Simulation summary

PET-OMAD-S (machine-learned potential) run on PtRu3 in Pm-3m finished: atomic volume = 13.7 Å³ per atom
rev-vdW-DF2 run on magnesium indium selenide in R-3m finished: atomic volume = 27.6 Å³ per atom
PET-OMat-S (machine-learned potential) run on Al4CuRu in I422 finished: atomic volume = 15.7 Å³ per atom
PBE run on calcium hafnium sulfide in R32 finished: atomic volume = 23.7 Å³ per atom
MACE-MPA-0+D3(BJ) (machine-learned potential) run on PtHfS4 in P2/m finished: atomic volume = 19.9 Å³ per atom
PET-OMat-S (machine-learned potential) run on InFeCoZr2 in Cmmm finished: atomic volume = 17.4 Å³ per atom
r2SCAN run on WMo in Imma finished: atomic volume = 15.8 Å³ per atom
SevenNet-0 (machine-learned potential) run on AlGa4P4N in Cm finished: atomic volume = 19.1 Å³ per atom
PET-MAD-S 1.6 (machine-learned potential) run on NiLiO6I in P312 finished: atomic volume = 10.9 Å³ per atom
r2SCAN+D3(BJ) run on rock-salt lithium chloride finished: atomic volume = 15.9 Å³ per atom; vs observed: volume 17.00 Å³/atom (diffraction)
MACE-MPA-0 (machine-learned potential) run on AlCoNi in F-43m finished: atomic volume = 13.9 Å³ per atom
PBE run on NaLi3F4 in Pm-3m finished: atomic volume = 10.0 Å³ per atom
MACE-MPA-0 (machine-learned potential) run on PdNiSi2 in Pmc21 finished: atomic volume = 13.4 Å³ per atom
MACE-MPA-0 (machine-learned potential) run on GaScO3 in R3c finished: atomic volume = 11.0 Å³ per atom
PBEsol run on AgRu3 in P4/mmm finished: atomic volume = 14.2 Å³ per atom
PBEsol run on AlInCaO4 in R3m finished: atomic volume = 12.5 Å³ per atom
r2SCAN run on antiperovskite InTi3N finished: atomic volume = 14.6 Å³ per atom
BLYP+D3 run on Cd6S5Se in P1 finished: atomic volume = 26.2 Å³ per atom
PBE run on Fe2BaP2O8 in P-1 finished: atomic volume = 12.7 Å³ per atom
PBE run on Pd2BC2 in I4/mmm finished: atomic volume = 11.6 Å³ per atom
PET-OMat-S (machine-learned potential) run on Sn6AuCuZr10 in P-31m finished: atomic volume = 21.6 Å³ per atom
PET-OMAD-S (machine-learned potential) run on ordered Hf0.5Zr0.5O2 in P21 finished: atomic volume = 11.5 Å³ per atom
SevenNet-l3i5 (machine-learned potential) run on ordered Hf1.5Zr0.5VRe3 in P3m1 finished: atomic volume = 17.2 Å³ per atom
PBEsol run on MoVTa2O6 in R3 finished: atomic volume = 10.7 Å³ per atom